Compound & Space group & Case & Theory & Result & measured \\
\hline
HfMn6SiP3 & P-6m2 & - & GGA-PBE & unit cell dimension a 6.857 Å; c-axis length 3.348 Å & - \\
GaAl3Sb2As2 & Pm & -1% uniaxial strain along [010] & r²SCAN & unit cell dimension a 6.887 Å; lattice parameter b 4.138 Å; c-axis length 7.252 Å; calculated density 4.371 g/cm^3; mean nearest-neighbour (NN) spacing 2.512 Å; minimum first-shell distance around As 2.463 Å & - \\
ordered CdS$_{0.125}$Se$_{0.875}$ & Pm & - & GGA-PBEsol & unit cell dimension a 6.993 Å; lattice parameter b 4.285 Å; c-axis length 14.84 Å; calculated density 5.542 g/cm^3; mean nearest-neighbour (NN) spacing 2.609 Å; β angle of the conventional unit cell 90.02 deg & - \\
ScGaAl$_{2}$N$_{4}$ & Cm & at 7.5 GPa & GGA-PBE & unit cell dimension a 11.69 Å; lattice parameter b 3.202 Å; c-axis length 5.547 Å; calculated density 4.084 g/cm^3; mean nearest-neighbour (NN) spacing 1.910 Å; minimum first-shell distance around Al 1.865 Å & - \\
In$_{4}$Al$_{2}$P$_{5}$Sb & Pm & -1.5% uniaxial strain along [001] & GGA-PBEsol & unit cell dimension a 7.198 Å; lattice parameter b 4.138 Å; c-axis length 9.953 Å; calculated density 4.424 g/cm^3; mean nearest-neighbour (NN) spacing 2.458 Å; minimum first-shell distance around Sb 2.613 Å & - \\
hexagonal rubidium antimonide & P6$_{3}$/mmc & +2.4% biaxial strain in the (0001) plane & GGA-PBEsol & unit cell dimension a 6.440 Å; c-axis length 11.06 Å; calculated density 3.163 g/cm^3; mean nearest-neighbour (NN) spacing 3.674 Å; minimum first-shell distance around Sb 3.659 Å; d$_{max}$ from Sb to its first coordination shell 4.162 Å & unstrained Rb3Sb (P63/mmc): a = 6.28, c = 11.18 Å (powder, X-ray diffraction); unstrained Rb3Sb (cubic): density = 3.64 g/cm³ (X-ray density) \\
delta-tungsten mononitride & P$\bar{6}$m2 & +1.2% uniaxial strain along [1-100] & GGA-PBE & unit cell dimension a 2.892 Å; c-axis length 2.903 Å; calculated density 15.73 g/cm^3; mean nearest-neighbour (NN) spacing 2.205 Å; minimum first-shell distance around N 2.205 Å; d$_{max}$ from N to its first coordination shell 2.215 Å & WN (hexagonal, WC type (Bh), P-6m2): a = 2.893, c = 2.826 Å (possibly oxygen-containing); unstrained WN (hexagonal, P-6m2): density = 15940 kg/m³ \\
Si$_{6}$CGe$_{5}$ & P3m1 & -3% biaxial strain in the (0001) plane & GGA-PBEsol & unit cell dimension a 3.691 Å; c-axis length 18.98 Å; calculated density 4.032 g/cm^3; mean nearest-neighbour (NN) spacing 2.242 Å; minimum first-shell distance around Si 1.901 Å; d$_{max}$ from Si to its first coordination shell 2.389 Å & - \\
petříčekite (copper diselenide) & - & - & GGA-PBEsol & unit cell dimension a 4.974 Å; lattice parameter b 6.112 Å; c-axis length 3.724 Å; calculated density 6.497 g/cm^3; mean nearest-neighbour (NN) spacing 2.417 Å; minimum first-shell distance around Se 2.363 Å & a = 5.023, b = 6.196, c = 3.747 Å (on the paper's own axes) \\
γ-titanium aluminide & - & - & GGA-PBE & unit cell dimension a 2.824 Å; c-axis length 4.065 Å; calculated density 3.834 g/cm^3; mean nearest-neighbour (NN) spacing 2.824 Å; minimum first-shell distance around Ti 2.824 Å; d$_{max}$ from Ti to its first coordination shell 2.849 Å & TiAl (tetragonal P4/mmm): a = 2.826, c = 4.074 Å (phase in multiphase Dy-doped Ti-Al alloy, XRD Rietveld refinement); TiAl (γ, P4/mmm): density = 3.7 g/cm³ \\
FePt$_{3}$ & P4/mmm & +1% biaxial strain in the (001) plane & GGA-PBEsol & unit cell dimension a 3.905 Å; c-axis length 3.779 Å; calculated density 18.48 g/cm^3; mean nearest-neighbour (NN) spacing 2.717 Å; minimum first-shell distance around Fe 2.717 Å; d$_{max}$ from Fe to its first coordination shell 2.761 Å & unstrained FePt3 (isoferroplatinum, Pm-3m): density = 18.42 g/cm³ (calculated from X-ray cell) \\
Co2Ir & I4/mmm & at 10 GPa & GGA-PBEsol & unit cell dimension a 2.576 Å; c-axis length 10.27 Å; calculated density 15.11 g/cm^3; mean nearest-neighbour (NN) spacing 2.461 Å; minimum first-shell distance around Ir 2.540 Å; d$_{max}$ from Ir to its first coordination shell 2.576 Å & - \\